Calculated properties

Compound & Space group & Case & Method & Result & observed \\
\hline
ScAuAl & P$\bar{6}$2m, no. 189 & - & HSE12s & calculated bandgap energy 0.00 eV & - \\
Cu4Zr2Te5S & Cm & +1.5% biaxial strain in the (001) plane & GGA-PBEsol & mean atomic volume 23.7 Å^3/atom & - \\
ZnCu$_2$Ag & P4/mmm, no. 123 & - & HSE & lowest zone-center optical phonon frequency (negative if imaginary) 113.4 1/cm & - \\
ScPt2Si2 & I4/mmm & - & MACE-MPA-0 (machine-learned potential) & Voigt–Reuss–Hill shear modulus 23.77 GPa; Hill Young's modulus E$_H$ 67.92 GPa; C$_{11}$ 178.4 GPa; C$_{12}$ 122.5 GPa; C$_{13}$ 154.8 GPa; C$_{33}$ 284.1 GPa & - \\
samarium oxyfluoride & P4/nmm, no. 129 & - & GGA-PBEsol & total magnetic moment per atom 1.67 μB/atom & - \\
Sc4IrAu2Zn & R-3m & - & PET-OMAD-S (machine-learned potential) & B$_0$ 111 GPa & - \\
C$_7$H$_8$Cl$_2$O$_4$ & C2, no. 5 & - & r2SCAN+D3(BJ)-ATM & mean atomic volume 11.3 Å^3/atom & volume 11.42 Å³/atom (100 K, diffraction) \\
C$_4$H$_4$N$_6$S$_2$ & C2/c, no. 15 & 4 GPa & rVV10 & lowest zone-center optical phonon frequency (negative if imaginary) 62.23 1/cm & - \\